| Compound | Space group | Case | expt. | Functional | Remark | Result |
|---|---|---|---|---|---|---|
| Ge2CO6 | C222 | on the lattice of Si2CO6 | - | GGA-PBEsol | doubtful | orientationally averaged effective hole mass (harmonic average) 2.829 m0 |
| monoclinic IrSi$_{4}$Ta$_{2}$Zr | Pm, No. 6 | - | - | GGA-PBE | - | electronic density of states near the Fermi level (within about 0.2 eV) 0.486 states/eV per atom |
| orthorhombic GeHfO$_{8}$SiSn | Imm2, No. 44 | - | - | GGA-PBE | - | electron band mass 0.30 m0 |
| cubic ordered Al$_{0.25}$In$_{0.75}$N | P$\bar{4}$3m, No. 215 | - | - | GW (G0W0 from PBE) | - | computed minimum vertical band gap 0.983 eV |
| AuAg2In | P-6m2 | - | - | GGA-PBEsol | - | electronic density of states near the Fermi level (within about 0.2 eV) 0.250 states/eV per atom; Voigt–Reuss–Hill shear modulus 25.22 GPa; Young's modulus E in the Hill approximation 70.07 GPa; C$_{11}$ 133.2 GPa; C$_{12}$ 96.04 GPa; C$_{13}$ 83.27 GPa |
| rock-salt AsTb | - | ε$_{biax}$ = -1.5% in the (001) plane | unstrained AsTb (Fm-3m): ordered moment = 7.7 μB (powder, for Tb, neutron diffraction) | SCAN | - | density of states at the Fermi energy 0.073 states/eV per atom; spin polarization near the Fermi level 65.36 %; largest single-site spin moment (m$_{max}$) 5.887 μB |
| orthorhombic ordered Sn$_{0.5}$Ge$_{0.25}$Si$_{0.25}$ | Pmm2, No. 25 | - | - | SevenNet-0 (machine-learned potential) | doubtful: it relaxed to a cell whose proportions differ from the given one's by over 8% | cell volume per atom 28.3 Å³/atom |
| tetragonal CoPtSi$_{4}$ | P4/mmm, No. 123 | - | - | GGA-PBE | - | formation enthalpy -0.46 eV/atom |
| monoclinic ordered ScTa$_{0.5}$Nb$_{0.5}$O$_{4}$ | P2, No. 3 | P2 ordering, 75% unlike pairs | - | HSE | - | computed VBM–CBM gap 5.31 eV |
| monoclinic ordered Hf$_{0.5}$Zr$_{0.5}$O$_{2}$ | Pc, No. 7 | - | - | DFT-LDA | - | unit cell dimension a 5.014 Å; lattice parameter b 4.998 Å; lattice parameter c 5.196 Å; ρ$_{calc}$ 8.510 g/cm³; nearest-neighbor distance averaged over all atoms 2.052 Å; cell angle beta (conventional cell) 90.16 degrees |
| cubic Ni | Fd$\bar{3}$m, No. 227 | - | Ni (Fm-3m): ordered moment = 0.6 μB (for Ni, reduced to saturation at 0 K) | PBE+rVV10L | - | electronic density of states near the Fermi level (within about 0.2 eV) 2.088 states/eV per atom; spin polarization near the Fermi level -66.90 %; largest single-site spin moment (m$_{max}$) 0.585 μB |
| triclinic O$_{5}$SbTa | P1, No. 1 | P1 ordering, 67% unlike pairs | - | GGA-PBE | doubtful | orientationally averaged effective hole mass (harmonic average) 2.208 m0 |
| tetragonal CGe$_{2}$SnZr$_{2}$ | I$\bar{4}$m2, No. 119 | - | - | RPBE | - | computed VBM–CBM gap 0.00 eV |
| tetragonal Pb$_{4}$S$_{3}$SnTe$_{2}$ | I4mm, No. 107 | -2% strain applied along the [110] axis | - | r²SCAN | - | computed minimum vertical band gap 0.214 eV |
| orthorhombic N$_{3}$Nb$_{2}$Ta | Amm2, No. 38 | -0.75% strain applied along the [100] axis | - | GGA-PBEsol | - | maximum first-shell bond length around nitrogen 2.227 Å; mean transverse strain ε$_{trans}$ 0.137 % |
| cubic CaO$_{3}$Zr | - | - | - | PBE0@PBE | - | computed VBM–CBM gap 5.95 eV |